Computed values

Task: estimate the DFT (PBE) result for platinum digermanide (Pnnm).
Answer: unit cell dimension a 5.830 Å, lattice constant b 6.281 Å, c-axis length 2.980 Å, ρ 10.36 g/cm^3, avg. NN distance r_NN 2.532 Å and shortest Pt nearest-neighbour distance 2.532 Å
In experiments on PtGe2 (Pnnm), a = 5.779, b = 6.197, c = 2.914 Å (diffraction, on the paper's own axes).

Task: estimate the SevenNet-0 (machine-learned potential) result for TiNbO4 (Imm2).
Answer: incompressibility 92 GPa

Q: What does DFT (PBE) give for RhCo (R-3m) ((0001) in-plane biaxial strain of -3%)?
A: The net magnetization is 1.09 μ_B/atom.

Task: estimate the EAM (force field) result for Pt2CuAl (P4/mmm) (+3% uniaxial deformation along [110]) (remark: doubtful: it relaxed to a cell whose proportions differ from the given one's by over 8%).
Answer: total energy per atom referenced to zero strain 6.409 meV/atom and longitudinal stress in uniaxial tension (+) or compression (−) 4.716 GPa

Q: What does DFT (PBEsol) give for Ni2Cu5 (C2/m) ((001) in-plane biaxial strain of +2.4%)?
A: The unit cell dimension a is 8.473 Å, the lattice constant b is 2.556 Å, the c-axis length is 7.245 Å, the ρ is 9.231 g/cm^3, the avg. NN distance r_NN is 2.468 Å and the shortest Cu nearest-neighbour distance is 2.465 Å.

Q: What does DFT (PBEsol) give for Au2BiGaO4 (P-3m1)?
A: The Hill shear modulus is 28.11 GPa, the E_Hill is 78.10 GPa, the elastic modulus C11 is 122.1 GPa, the elastic modulus C12 is 71.63 GPa and the elastic modulus C13 is 126.1 GPa.

Task: estimate the optB88-vdW result for HfSSe (P3m1).
Answer: min. optical phonon freq. at Γ (imag. as negative) 109.8 cm⁻¹

Q: What does DFT (PBE) give for ferrous sulfide (P63/mmc)?
A: The mean atomic volume is 12.3 Å³/atom.
Experiment gives FeS (P63/mmc) a volume of 14.47 Å³/atom (diffraction).

Q: What does DFT (PBE) give for Pb2BiNbO6 (Pmm2) (fixed Ba2BiNbO6 cell) (remark: doubtful)?
A: The orientationally averaged effective hole mass (harmonic average) is 1.272 m0.

Q: What does SevenNet-l3i5 (machine-learned potential) give for Ag2CuSn (Pmm2) (+2% strain along the [010] axis, no transverse cell relaxation)?
A: The total energy per atom referenced to zero strain is 1.964 meV/atom and the longitudinal stress in uniaxial tension (+) or compression (−) is 1.693 GPa.

Task: estimate the DFT-LDA result for HfTiZr2O8 (P-42m) (-1% uniaxial deformation along [001]).
Answer: mean atomic volume 10.4 Å³/atom

Task: estimate the PET-OMat-S (machine-learned potential) result for TaAlCSi (R3m).
Answer: Hill shear modulus 82.97 GPa, E_Hill 212.3 GPa, elastic modulus C11 282.9 GPa, elastic modulus C12 110.3 GPa, elastic modulus C13 92.20 GPa and elastic modulus C33 289.5 GPa

Q: What does LDA+SOC give for half-Heusler TaFeSb (-1.5% uniaxial deformation along [110]) (remark: doubtful)?
A: The orientationally averaged effective hole mass (harmonic average) is 0.984 m0.

Task: estimate the rev-vdW-DF2 result for Ge2SbGaTe5 (P3m1) ((0001) in-plane biaxial strain of +1.2%) (remark: doubtful: the k-mesh, or the interpolation on it, may be too coarse).
Answer: density of states N(E) averaged over approximately E_F ± 0.2 eV 0.266 states/eV per atom

Q: What does DFT-LDA give for SiGe (P63/mmc)?
A: The min. optical phonon freq. at Γ (imag. as negative) is 143.8 cm⁻¹.

Q: What does DFT (PBEsol) give for NbNO (C2/m)?
A: The mean atomic volume is 13.4 Å³/atom.
When NbNO (P21/c) is measured, the volume is 10.65 Å³/atom (diffraction).

Task: estimate the DFT (PBEsol) result for Ta6PtAl (Pm-3).
Answer: formation energy per atom -0.29 eV atom⁻¹

Task: estimate the DFT (PBEsol) result for Mg2SnGeN4 (Pc) (remark: without LO-TO splitting).
Answer: ω_max(Γ) 715 cm⁻¹

Q: What does GFN1-xTB (tight binding) give for AgCuBr2 (P3m1)?
A: The CBM effective mass is 0.51 m0.

Task: estimate the HSE06@PBE result for GaAlN2 (P3m1) ((0001) in-plane biaxial strain of -1%).
Answer: calculated band gap 4.26 eV

Q: What does DFT (PBE) give for Y4CdAs4S (R3m)?
A: The unit cell dimension a is 4.518 Å, the c-axis length is 55.28 Å, the ρ is 4.077 g/cm^3, the avg. NN distance r_NN is 2.717 Å, the shortest Cd nearest-neighbour distance is 2.614 Å and the d_max from Cd to its first coordination shell is 2.752 Å.

Q: What does optB86b-vdW give for GaPb (R-3m)?
A: The density of states N(E) averaged over approximately E_F ± 0.2 eV is 0.451 states/eV per atom and the average Fermi velocity is 11.96 10⁵ m/s.

Q: What does DFT (PBEsol) give for SnGe2SiO8 (Pm) (-3% uniaxial deformation along [010])?
A: The d_max from Si to its first coordination shell is 1.829 Å and the mean lateral strain ε_lat is 1.027 %.

Q: What does DFT (PBEsol) give for KSrFe4As4 (C2/m) (+1% uniaxial deformation along [001])?
A: The mean atomic volume is 18.1 Å³/atom.

Q: What does DFT (PBEsol) give for ScHfFe4 (F-43m)?
A: The mean atomic volume is 13.6 Å³/atom.

Q: What does HSE06@PBE give for W3MoSe4Te4 (Cm) (+1.6% biaxial strain in the (100) plane)?
A: The calculated E_g^dir is 1.253 eV.

Q: What does HSEsol give for Li4Hf2SiGeO10 (P-4m2)?
A: The calculated band gap is 6.42 eV.

Q: What does DFT-LDA give for BaCuTeF (P4/nmm)?
A: The orientationally averaged effective hole mass (harmonic average) is 0.451 m0.

Q: What does r2SCAN meta-GGA give for IrCo2Ag (P3m1)?
A: The density of states N(E) averaged over approximately E_F ± 0.2 eV is 0.730 states/eV per atom, the average Fermi velocity is 3.718 10⁵ m/s, the spin polarization ratio near the Fermi energy is -42.66 % and the largest local magnetic moment (spin contribution) is 2.039 μB.

Q: What does PET-MAD-S 1.6 (machine-learned potential) give for La5Pb3 (P63/mcm)?
A: The mean atomic volume is 35.2 Å³/atom.

Task: estimate the HSE06 hybrid DFT result for orthorhombic SiS2 (Ibam) (-1.5% uniaxial strain along [010]).
Answer: calculated E_g^dir 4.133 eV

Task: estimate the PW91 result for Ti6BSi2 (P-62m).
Answer: N(E_F) 0.619 states/eV per atom